First-principles data

Compound & Symmetry & Case & Functional & Remark & Result & measured \\
\hline
Hg$_{3}$BeS$_{4}$ & I$\bar{4}$2m & calculated at 300 K & DFT (r2SCAN) & - & cubic forces at classical thermal displacements percent of harmonic 24; four phonon percent of heat carrying phonons scattering 39; tunnelling percent of conductivity 31 & - \\
Ca$_{4}$SiP$_{4}$ & P4$_{2}$/nmc & calculated at 300 K & DFT (r2SCAN) & - & cubic forces at classical thermal displacements percent of harmonic 18; four phonon percent of heat carrying phonons scattering 5; tunnelling percent of conductivity 6 & - \\
DyNbO4 & I41/a & - & DFT (r2SCAN) & - & strongest infrared line 644 cm-1; strongest infrared line's intensity 3029 km/mol; total infrared intensity 6262 km/mol; highest polar longitudinal frequency 830 cm-1 & - \\
hexagonal Ho(OH)$_{3}$ & - & - & DFT (r2SCAN) & - & isochoric specific heat at 298 K 0.501 J/(g K) & - \\
MgBeSi$_{2}$As$_{4}$ & I$\bar{4}$ & - & DFT (r2SCAN) & signs depend on the cell's orientation & piezoelectric stress coefficient (e14) 0.02 C/m²; piezoelectric stress coefficient (e15) 0.05 C/m²; piezoelectric stress coefficient (e31) 0.00 C/m²; piezoelectric stress coefficient (e36) 0.05 C/m² & - \\
Ba$_{2}$NBr & R$\bar{3}$m & - & r²SCAN+rVV10 & - & energy above hull 7 meV/atom; cohesive energy 4.18 eV/atom; density 5.32 g/cm³ & - \\
AgPtTeO6 & C2/c & - & DFT (r2SCAN) & - & mean phonon frequency (Ag) 129 cm-1; mean phonon frequency (Pt) 197 cm-1; mean phonon frequency (Te) 237 cm-1; mean phonon frequency (O) 462 cm-1 & - \\
CeVO$_{4}$Cl & C2/m & calculated at 300 K & DFT (r2SCAN) & - & cubic forces at classical thermal displacements percent of harmonic 15; four phonon percent of heat carrying phonons scattering 15; tunnelling percent of conductivity 14 & - \\
PdCrGeO$_{6}$ & P4$_{2}$nm & - & r²SCAN and PBEsol+U & - & elastic constant (C11) 309 GPa; elastic constant (C12) 232 GPa; elastic constant (C13) 171 GPa; elastic constant (C33) 513 GPa; elastic constant (C44) 108 GPa; elastic constant (C66) 235 GPa & - \\
SiP2O7 & P21/c & holes & HSE06 + SOC & - & Seebeck coefficient at 900 K (doping 1e+18 per cm³) 773 μV/K; Seebeck coefficient at 900 K (doping 1e+19 per cm³) 575 μV/K; Seebeck coefficient at 900 K (doping 1e+20 per cm³) 377 μV/K; Seebeck coefficient at 900 K (doping 1e+21 per cm³) 185 μV/K & - \\
(NH$_{4}$)$_{2}$NaRh(NO$_{2}$)$_{6}$ & Fm$\bar{3}$ & - & hybrid DFT (HSE06) & - & electronic permittivity 2.83; refractive index 1.68; birefringence 0.000; reflectance below the gap 0.065; electronic polarisability 26.2 Å³ per formula unit & refractive index 1.68 \\
Ca$_{5}$Ge$_{3}$O$_{11}$ & P$\bar{1}$ & Ca 2p3/2 level & hybrid DFT (HSE06) & - & binding energy from the valence band top 342.87 eV & - \\
KNaSO4 & P3m1 & - & hybrid DFT (HSE06) & - & electronic permittivity 2.22; refractive index 1.49; birefringence 0.007; reflectance below the gap 0.039; electronic polarisability 6.66 Å³ per formula unit & refractive index 1.49 (powder, at 589 nm, in the basal plane, grain immersion) \\
beta-CuI & P6$_{3}$mc & - & r²SCAN+rVV10 and r²SCAN & - & electron Frohlich coupling 0.304; electron polaron binding 5.8 meV; electron polaron mass 0.19 m_e; hole Frohlich coupling 0.665; hole polaron binding 13 meV; hole polaron mass 1.1 m_e & - \\
CaTeO$_{4}$ & Pbcn & - & DFT (r2SCAN) & - & vibrational free energy (50 K) 71 meV/atom; vibrational free energy (100 K) 69 meV/atom; vibrational free energy (200 K) 61 meV/atom; vibrational free energy (298 K) 45 meV/atom; vibrational free energy (600 K) -38 meV/atom; vibrational free energy (1000 K) -202 meV/atom & - \\
BaAuTeF & P4/nmm & p-type carriers & r²SCAN + SOC & The undoped crystal's own electrons and holes change the coefficient by 10 μV/K or more up to 10¹⁸ per cm³ at 900 K, and the second set's often at heavier doping and lower temperature too. Those values hang on the gap, and on giving electrons and holes the same relaxation time. r2SCAN usually makes a gap too narrow. HSE06 gives these bands a gap of 1.33 eV & Seebeck coefficient at 600 K (doping 1e+18 per cm³) 596 μV/K; Seebeck coefficient at 600 K (doping 1e+19 per cm³) 399 μV/K; Seebeck coefficient at 600 K (doping 1e+20 per cm³) 210 μV/K; Seebeck coefficient at 600 K (doping 1e+21 per cm³) 72 μV/K & - \\